DFT results

monoclinic ordered YSc0.5Al0.25In0.25N2 (Pm, #6); r2SCAN meta-GGA (remark: doubtful: it includes the strain energy of another functional's geometry); ΔE_f: -1.63 eV per atom
cubic Cs2SiF6 (Fm-3m, #225), +1% uniaxial strain along [111]; r2SCAN+D3(BJ); volume: 19.1 Å³/atom; vs measured: unstrained Cs2SiF6 (Fm-3m): volume = 19.52 Å³/atom (diffraction)
BiSbTe3, two-dimensional crystal, +1% biaxial strain in its plane; DFT (PBE); VBM depth below vacuum: 5.16 eV
tetragonal magnesium sulfide (MgS3) (P-42_1m, #113); HSE06@PBE; theoretical minimum direct energy gap: 2.786 eV
rock-salt TiN (Fm-3m, #225); SCAN; DOS near E_F (about ±0.2 eV): 0.404 states/eV per atom; mean Fermi speed: 7.382 10⁵ m/s
rhombohedral PbZnSeTe (R3m, #160), on the lattice of PbSnSeTe; HSE06@PBE; theoretical minimum direct energy gap: 1.167 eV
rhombohedral tantalum molybdenum carbide (TaMoC2) (R-3m, #166), +3.6% biaxial strain in the (10-10) plane; DFT (PBEsol); cell length c: 15.69 Å; ρ: 11.32 g/cm^3; avg. NN distance r_NN: 2.198 Å; shortest bond length from Ta to its first coordination sphere: 2.198 Å; largest Ta–ligand distance in the first coordination shell: 2.244 Å; perpendicular strain ε_⊥ along the (10-10) normal: -2.533 %
NbHg6 (Fm-3m); PET-OMat-S (machine-learned potential); polycrystalline shear modulus in the Voigt-Reuss-Hill approximation: 18.92 GPa; Young's modulus E in the Hill approximation: 50.62 GPa; elastic constant C11: 67.88 GPa; elastic constant C12: 44.13 GPa; elastic constant C44: 25.85 GPa